Computed values

DFT-r2SCAN predicts that the (010) surface of NiZnS4 (space group P21/c) (8.6 Å film) has a work function of 4.9 eV.
DFT-r2SCAN gives a Nb2TaC3(010) slab (space group Immm) (6.7 Å slab) a work function of 3.5 eV.
DFT-PBEsol gives a Ni3CoFe3(100) slab (space group Imm2) (6.2 Å slab) a work function of 4.4 eV.
DFT (LDA) predicts that the (110) surface of AuIn2 (space group Fm-3m) (11.6 Å film) has a work function of 4.4 eV.
rev-vdW-DF2 gives a HfSiO(100) slab (space group P4/nmm) (6.5 Å slab) a work function of 4.4 eV.
DFT-PBE predicts that an Ir3Fe(111) slab (space group Pm-3m) (6.5 Å slab) (remark: doubtful) has a work function of 5.3 eV.
rev-vdW-DF2 predicts that a 2D sheet of WNbS4 (space group Pm) (2 ML) has a work function of 6.1 eV.
PBE+D4 gives an AlCu2Ag2(110) slab (space group I4mm) (4.2 Å slab) a work function of 4.6 eV.
vdW-DF-cx predicts that a 2D sheet of TaHfSe4 (space group P2/m) (layer count 1) has a work function of 5.0 eV.
DFT-PBE gives a Cu2Ni(001) slab (space group I4/mmm) (15.8 Å slab) a work function of 4.6 eV.
DFT-PBEsol predicts that a Sn2La(100) slab (space group Cmmm) (4.5 Å slab) has a work function of 3.3 eV.
DFT-PBEsol predicts that an Al4WTi(010) slab (space group Amm2) (7.6 Å slab) has a work function of 4.4 eV.
RPBE gives a 2D sheet of Pb3SiC2 (remark: doubtful) a work function of 4.1 eV.
PBE+D3(BJ) predicts that a sheet of MoReS4 (space group Pmma) (1 layer) has a work function of 4.5 eV.
DFT-PBE predicts that an AlNbTiC(11-20) slab (space group P-6m2) (7.7 Å slab) has a work function of 3.4 eV.
As measured, TaS2 (P-3m1) has a work function of 5.2 eV. DFT (LDA) gives a 2D sheet of 1T-tantalum(IV) sulfide (space group P-3m1) (2 ML) a work function of 5.2 eV.